Simulation summary

| crystal | space group | method | cell volume per atom [Å^3/atom] | experiment |
|---|---|---|---|---|
| Pd₇Rh₆Th₄ | Im3̄m, No. 229 | r²SCAN | 18.1 | - |
| Si7P6S2 | P2/m | r²SCAN | 24.0 | - |
| MgRh2Ge | Fm-3m | r²SCAN | 13.8 | - |
| GaTlF₆ | R3̄, No. 148 | r2SCAN+rVV10 | 12.8 | - |
| AuLuO₄ | Cmmm, No. 65 | r2SCAN+rVV10 | 12.6 | - |
| matlockite-type BaIF | - | rev-vdW-DF2 | 28.5 | volume 28.74 Å³/atom (diffraction) |
| CoSbTe | P21/c | r2SCAN+rVV10 | 20.6 | - |
| tetragonal TaO₅P | - | r2SCAN+rVV10 | 11.6 | TaO5P (P21/c): volume 14.08 Å³/atom (diffraction) |
| SrY2O4 | Fd-3m | r²SCAN | 16.7 | SrY2O4 (Pnma): volume 14.58 Å³/atom (diffraction) |
| Ga₃CuLu | I4mm, No. 107 | BEEF-vdW | 18.0 | - |
| Cd₂Ag₃ | P3̄m1, No. 164 | r²SCAN | 18.7 | - |
| MgLa₂O₄ | Cmce, No. 64 | r²SCAN | 13.7 | - |